First-principles data

At the RPA@r2SCAN level, HfVRuNi [P4mm] shows an energy of formation of -0.31 eV/atom.
At the PET-MAD-S 1.6+D3(BJ) (machine-learned potential) level, KRbBr2F2 [Cmmm] (1/1 superlattice) shows a volume of 24.8 Å³/atom.
At the r²SCAN level, BaAg2ZnGe [Imm2] shows a density of 7.031 g/cm³, a mean distance to the nearest neighbour of 2.805 Å, a lattice constant a of 4.592 Å, a lattice constant b of 4.700 Å, a lattice constant c of 10.75 Å and a mean distance from Ge to its 4 nearest neighbours of 2.690 Å.
At the PET-OMAD-S (machine-learned potential) level, Hf2Rh3 [I4/mmm] shows an energy of formation of -0.79 eV/atom.
At the PET-MAD-S 1.6 (machine-learned potential) level, YTaIr2Sb2 [Pmn2_1] shows a volume of 21.6 Å³/atom.
According to GGA-PBEsol, Ta2WMn [P4/mmm] has an energy of formation of -0.14 eV/atom.
At the SevenNet-l3i5 (machine-learned potential) level, Ti2Ta2GeSi [P4mm] shows an energy of formation of -0.58 eV/atom.
According to r²SCAN, SnAu [P6/mmm] (2/2 superlattice) has a volume of 23.0 Å³/atom. In the lab, SnAu (P63/mmc) shows a volume of 22.35 Å³/atom (diffraction).
According to r2SCAN-L, Sc2Cu4Al3Ga3 [P6/mmm] (1/1 superlattice) has a calculated band gap of 0.00 eV.
According to PBEsol+D3, K2Na2PoTe [P4mm] (1/1 superlattice) has a volume of 34.4 Å³/atom.
At the mBEEF level, IrCo4 [C2/m] shows a density of states within about 0.4 eV of the Fermi level of 0.782 states/eV per atom, a spin polarisation near the Fermi level of -36.28 % and a largest spin moment on one atom of 1.887 μB.
At the EAM (force field) level, Ni2Pd2Au [Pmmm] (1 + 1 superlattice) shows a bulk modulus of 157 GPa.
According to r²SCAN, Ti4CO2N [P4/mmm] (2/2 superlattice) has a density of states within about 0.4 eV of the Fermi level of 0.500 states/eV per atom.
At the TASK level, HfTiFe4Al2 [P4/mmm] (1/1 superlattice) (remark: doubtful) shows a net moment of 0.91 μB/atom.
According to HSEsol, a two-dimensional (2D) nanosheet of ZrSeHI (parallel-stacked bilayer, Se on top of H) (remark: doubtful) has an ionization energy of 3.29 eV.
According to GGA-PBEsol, Cu2AlGaO4 [P-3m1] (1 + 1 superlattice) has a static permittivity of 10.1.